LiSrBO3 (P21/c, no. 14) by GGA-PBEsol → lattice constant a 6.493 Å, lattice constant b 6.656 Å, lattice constant c 7.717 Å, cell angle β 123.20 degrees [measured: a = 6.476, b = 6.684 Å (diffraction, on the paper's own axes)]
Pd2ZrGa (Fm-3m, no. 225) by r²SCAN → lattice constant a 6.413 Å [measured: a = 6.375 Å (polycrystal, powder XRD)]
potassium triborate (KB3O5) (P21/c, no. 14) by rev-vdW-DF2 → lattice constant a 9.276 Å, lattice constant b 6.672 Å, lattice constant c 21.090 Å, cell angle β 94.61 degrees
Bi2Fe4O9 (Pbam) by r²SCANh → lattice constant a 8.021 Å, lattice constant b 8.420 Å, lattice constant c 5.997 Å [measured: a = 7.94, b = 8.44, c = 6.01 Å (diffraction, on the paper's own axes)]
tetragonal lead(II) titanate by LDA → lattice constant a 3.855 Å, lattice constant c 4.054 Å [measured: a = 3.9, c = 4.142 Å (tetragonal perovskite, 298 K, X-ray powder diffraction)]
indium orthoniobate (InNbO4) (P2/c, no. 13) by r²SCAN+rVV10 → lattice constant a 4.849 Å, lattice constant b 5.775 Å, lattice constant c 5.140 Å, cell angle β 91.01 degrees [measured: a = 4.843, b = 5.771, c = 5.149 Å (powder X-ray diffraction at ambient conditions, on the paper's own axes)]
scandium orthoaluminate perovskite (Pnma, no. 62) by optB86b-vdW → lattice constant a 5.241 Å, lattice constant b 7.237 Å, lattice constant c 4.940 Å [measured: a = 5.231, b = 7.2, c = 4.936 Å (293 K, diffraction, on the paper's own axes)]
Tb4GaSbS9 (Aea2, no. 41) by PBE+D3 → lattice constant a 13.441 Å, lattice constant b 13.730 Å, lattice constant c 13.943 Å [measured: a = 13.53, b = 13.85, c = 14.05 Å (293 K, diffraction, on the paper's own axes)]
LiClO4 (Pnma) by vdW-DF2 → lattice constant a 8.793 Å, lattice constant b 6.889 Å, lattice constant c 4.901 Å [measured: a = 8.657, b = 6.913, c = 4.832 Å (diffraction, on the paper's own axes)]
NaSmP2S6 (P21/c, no. 14) by HSE06+D3 → lattice constant a 11.331 Å, lattice constant b 7.210 Å, lattice constant c 10.886 Å, cell angle β 111.50 degrees
perovskite sodium trifluoromanganate by B3LYP → lattice constant a 5.778 Å, lattice constant b 8.070 Å, lattice constant c 5.576 Å [measured: a = 5.747, b = 8.004, c = 5.548 Å (diffraction, on the paper's own axes)]
CeIn3 (Pm-3m, no. 221) by rev-vdW-DF2 → lattice constant a 4.678 Å [measured: a = 4.69 Å (single crystal, powder X-ray diffraction)]